Compound & Space group & Theory & Result & experiment \\
\hline
Li5 S4 Y1 & P2$_{1}$/m & r²SCAN & total magnetic moment per atom 0.0 μ_B/atom & - \\
B1 C2 Mn6 Si1 & C2/m & r²SCAN & ΔE$_{f}$ -0.2 eV/atom & - \\
LaPdGa6 & P4/mmm & r²SCAN & shear modulus G 30 GPa; Young's modulus E 80 GPa & - \\
Be3 Co1 V2 & R$\bar{3}$m & r²SCAN & total magnetic moment per atom 0.4 μ_B/atom & - \\
Pt3 Sb4 Zr3 & I$\bar{4}$3d & PBE & atomic volume 21 Å³ per atom & - \\
H1 Nb1 O4 V1 & P2$_{1}$ & r2SCAN+rVV10 & atomic volume 10 Å³ per atom & - \\
Cd2 Mg1 O6 W1 & C2/m & r2SCANh & total magnetic moment per atom 0.0 μ_B/atom & - \\
B4 Ca2 Rh5 & Fmmm & r²SCAN & atomic volume 14 Å³ per atom & volume = 13.54 Å³/atom (diffraction) \\